DFT results

formula; space group; experimental value; theory; cell volume per atom [Å^3/atom]
fcc Au; -; volume = 16.96 Å³/atom (diffraction); DFT-PBEsol; 17
Ga2CO; R3m; -; DFT-PBEsol; 12
thortveitite-type In2O7Si2; -; volume = 11.89 Å³/atom (300 K, diffraction); MACE-MPA-0 (machine-learned potential); 12
orthorhombic GeO8SiSn2; Immm; -; r2SCAN+rVV10; 10
hexagonal CdMgSe2; P63mc; -; PET-OMAD-S (machine-learned potential); 27
Cd3HgSeS3; Pm; -; PET-MAD-S 1.6+D3(BJ) (machine-learned potential); 26
rhombohedral AlSb; R-3m; AlSb (F-43m): volume = 28.86 Å³/atom (diffraction); r2SCAN+D4; 23
TiRuTe; F-43m; -; DFT (r2SCAN); 19
L10 IrV; P4/mmm; volume = 13.79 Å³/atom (diffraction); DFT-PBEsol; 13
orthorhombic MnP; Pnma; volume = 12.34 Å³/atom (diffraction); DFT-PBE; 12
Ga4PN3; P-43m; -; PET-MAD-S 1.6 (machine-learned potential); 13
hexagonal FePd; P63/mmc; -; MEAM (force field); 14
orthorhombic NiSi; Pmmn; NiSi (Pnma): volume = 12.09 Å³/atom (diffraction); AM05; 11
tetragonal AlGaIn2Sb4; I-42m; -; DFT (r2SCAN); 32
orthorhombic In2O3; Pbcn; In2O3 (R-3c): volume = 12.61 Å³/atom (diffraction); DFT (r2SCAN); 12
Mg3Zn3Te2Se4; Cm; -; PET-OMat-S+D3(BJ) (machine-learned potential); 26
monoclinic Co2Fe3Pt; P2/m; -; EAM (force field); 12
InSc4GaN6; Cmmm; -; DFT (r2SCAN); 11
cubic CsO3Sb; Pm-3m; -; BLYP; 16
LaY3Sc4O12; Pm; -; SevenNet-0 (machine-learned potential); 13
rhombohedral Bi2GeTe4; R-3m; volume = 29.61 Å³/atom (diffraction); DFT (LDA); 31
tetragonal MgO2Zn; P4/mmm; -; WC; 10
tetragonal AsMg2RbS; I-4m2; -; optB88-vdW; 31
low cristobalite (O2Si); -; volume = 14.11 Å³/atom (10 K, diffraction); Tersoff (force field); 15